Computed values

With DFT-r2SCAN, we obtain for HfTiNb2Si4 [Pmmm] a volume of 15.9 Å³ per atom.
Calculations on Al3BN4 [#36] with DFT (LDA) yield a hole mass (harmonic mean over directions) of 0.671 m_e.
With HSEsol, we obtain for Ag2S [Fm-3m] a calculated band gap of 0.00 eV. When Ag2S (P21/c) is measured, the band gap is 1.1 eV.
With DFT-PBEsol, we obtain for ordered Sn0.5Si0.5O2 [#5] (at a pressure of 2 GPa) a mean electron effective mass of 0.57 electron masses.
With PET-OMAD-S (machine-learned potential), we obtain for ZrSiC2 [P63mc] a formation energy of 0.03 eV per atom.
With PBEsol+U+D3(BJ)-ATM, we obtain for ZrTiSe4 [Pmmn] (remark: doubtful: it relaxed to a cell whose proportions differ from the given one's by over 8%) a volume of 23.1 Å³ per atom. In experiments on ZrTiSe4 (P2/m), the volume is 23.13 Å³/atom (diffraction).
With PBE+D3(BJ), we obtain for ordered Hg0.5Cd0.5S [#123] a density of states within about 0.2 eV of the Fermi level of 0.249 states/eV per atom and a mean Fermi velocity of 5.215 10⁵ m/s.
Calculations on AlAu2Mg [#194] (uniaxially strained by -3% along [0001]) with DFT-PBE yield a uniaxial stress, positive in tension of -4.826 GPa.
Calculations on Au5Sb [#155] ((0001) in-plane biaxial strain of +1.6%) with PET-OMat-S (machine-learned potential) yield an energy relative to the unstrained cell of 1.981 meV/atom and a mean in-plane stress, positive in tension of 0.986 GPa.
With PET-OMat-S (machine-learned potential), we obtain for Mn2SiTeO7 [#8] ((001) in-plane biaxial strain of -1.6%) an energy relative to the unstrained cell of 3.482 meV/atom and a mean in-plane stress, positive in tension of -2.919 GPa.
Calculations on spinel Cr2CdS4 [#227] ((001) in-plane biaxial strain of +1%) with DFT-PBEsol yield a largest spin moment on one atom of 2.925 μB. Experimentally, unstrained Cr2CdS4 (normal cubic spinel, Fd-3m) has an ordered moment of 3 μB (single crystal, for Cr, 2 K, SQUID magnetometry).
Calculations on SnHfSrPbO6 [#47] (at a pressure of 6 GPa) with DFT-PBE (remark: without LO-TO splitting) yield a highest zone-center phonon frequency of 823 cm⁻¹.
With DFT-PBE, we obtain for FeMn3Zn4 [P4/mmm] (+3% biaxial strain in the (001) plane) a density of states within about 0.2 eV of the Fermi level of 0.595 states/eV per atom, a spin polarisation near the Fermi level of -40.61 % and a largest spin moment on one atom of 2.900 μB.
Calculations on SnAl3IrMn3 [#187] ((0001) in-plane biaxial strain of -2.4%) with DFT-r2SCAN (remark: doubtful) yield a density of states within about 0.2 eV of the Fermi level of 0.762 states/eV per atom and a spin polarisation near the Fermi level of -48.05 %.
Calculations on Cu2GaInS4 [I-4] with DFT-PBE yield a density of 4.454 g/cm³, a mean distance to the nearest neighbour of 2.345 Å, a lattice constant a of 5.471 Å, a lattice constant c of 10.96 Å and a mean distance from the In site to its 4 nearest neighbours of 2.506 Å.
With DFT-r2SCAN, we obtain for NiPt3Zr4Ge4 [#160] a hole mass (harmonic mean over directions) of 0.458 m_e.
Calculations on ordered GaP0.5As0.5 [#156] ((0001) in-plane biaxial strain of +1.5%) with GFN1-xTB (tight binding) yield a volume of 23.7 Å³ per atom.
With DFT-PBE, we obtain for Cu3NiCo2 [#164] (constrained to the Pt2NiCu3 lattice) a mean distance to the nearest neighbour of 2.607 Å and a mean distance from the Co site to its 12 nearest neighbours of 2.646 Å.
Calculations on MnAs2O6 [P-31m] with SevenNet-0 (machine-learned potential) yield a volume of 11.0 Å³ per atom.
With DFT (LDA), we obtain for Ti2HfPb3O9 [#8] (remark: without LO-TO splitting) a highest zone-center phonon frequency of 830 cm⁻¹.
With MACE-MPA-0 (machine-learned potential), we obtain for NbTaLuYO8 [#3] a lowest optical phonon at the zone centre (negative if imaginary) of 88.78 cm⁻¹.
Calculations on VN [P63/mmc] (started as NiAs type) with DFT-r2SCAN (remark: doubtful: it includes the strain energy of another functional's geometry) yield an energy relative to the P63/mmc structure of 48.80 meV/atom.
With PBE0@PBE, we obtain for SnZrS2Se2 [#5] a calculated smallest direct gap of 2.775 eV.
Calculations on InSbSe3 [#160] ((0001) in-plane biaxial strain of -0.75%) with MACE-MPA-0+D3(BJ) (machine-learned potential) yield an energy relative to the unstrained cell of 0.842 meV/atom and a mean in-plane stress, positive in tension of -0.715 GPa.